First-principles data

PBE gives spinel MgIn2O4 (Fd-3m) a cell volume per atom of 13.2 A^3/atom.
rigid-ion Morse (force field) gives ordered Ba0.25Sr0.75SnO3 (Im-3m) a cell volume per atom of 13.6 A^3/atom.
PET-MAD-S 1.6 (machine-learned potential) gives Al2N4ScY (Pmm2) a cell volume per atom of 10.7 A^3/atom.
SevenNet-l3i5 (machine-learned potential) gives hexagonal Laves phase Fe2Nb a cell volume per atom of 13.0 A^3/atom.
PET-MAD-S 1.6+D3(BJ) (machine-learned potential) predicts that As3P4Sb (P1) (remark: doubtful: it relaxed to a cell whose proportions differ from the given one's by over 8%) has a cell volume per atom of 22.5 A^3/atom.
PET-MAD-S 1.6 (machine-learned potential) gives AlB2-type YB2 (P6/mmm) a cell volume per atom of 12.2 A^3/atom. Experimentally, YB2 (P6/mmm) has a volume of 11.98 Å³/atom (diffraction).
r²SCAN gives AlCu (C2/m) a cell volume per atom of 13.2 A^3/atom.
rev-vdW-DF2 gives Se4Te2Ti2Zr (C2/m) a cell volume per atom of 25.2 A^3/atom.
r²SCAN+D3(BJ)-ATM predicts that tetragonal zirconium oxysulfide (P4/nmm) has a cell volume per atom of 13.7 A^3/atom. When ZrOS (P213) is measured, the volume is 15.40 Å³/atom (diffraction).
Stillinger-Weber (force field) gives ordered Cd0.6Zn0.3Hg0.1Se0.2Te0.8 (C2) a cell volume per atom of 30.9 A^3/atom.
PET-OMat-S (machine-learned potential) predicts that Ir4Ni4Ge3Si5 (Pm) has a cell volume per atom of 14.0 A^3/atom.
r²SCAN gives ordered NaMgSb0.75P0.25 (Cm) a cell volume per atom of 30.4 A^3/atom.
PET-MAD-S 1.6 (machine-learned potential) gives ordered W0.5Mo0.5 (C2/m) a cell volume per atom of 15.9 A^3/atom.
MACE-MPA-0 (machine-learned potential) gives calcium stannate (R-3) a cell volume per atom of 13.9 A^3/atom. In experiments on it, the volume is 13.29 Å³/atom (diffraction).
PBEsol predicts that AgF4La (R-3m) has a cell volume per atom of 16.0 A^3/atom.
PBE gives alpha-titanium a cell volume per atom of 17.3 A^3/atom. When it is measured, the volume is 17.66 Å³/atom (diffraction).
PBE predicts that CN3Zr4 (Pm-3m) has a cell volume per atom of 12.3 A^3/atom.
PBE+D3(BJ) predicts that diphosphorus trisulfide (P-1) has a cell volume per atom of 22.1 A^3/atom.
Stillinger-Weber (force field) predicts that ordered HgSe0.5Te0.5 (P3m1) has a cell volume per atom of 30.8 A^3/atom.
PBEsol gives ordered In0.25Al0.5Ga0.25As0.5Sb0.5 (Pm) a cell volume per atom of 27.1 A^3/atom.
MACE-MPA-0 (machine-learned potential) predicts that CN2NbTa2 (Amm2) has a cell volume per atom of 11.6 A^3/atom.
PET-OMat-S (machine-learned potential) gives Cd3CoS4 (Amm2) a cell volume per atom of 24.0 A^3/atom.
MACE-MPA-0 (machine-learned potential) gives BaClNaO6Sr (F-43m) a cell volume per atom of 13.5 A^3/atom.
SevenNet-0 (machine-learned potential) predicts that ordered Mg0.5Zn0.5O (R-3m) has a cell volume per atom of 9.9 A^3/atom.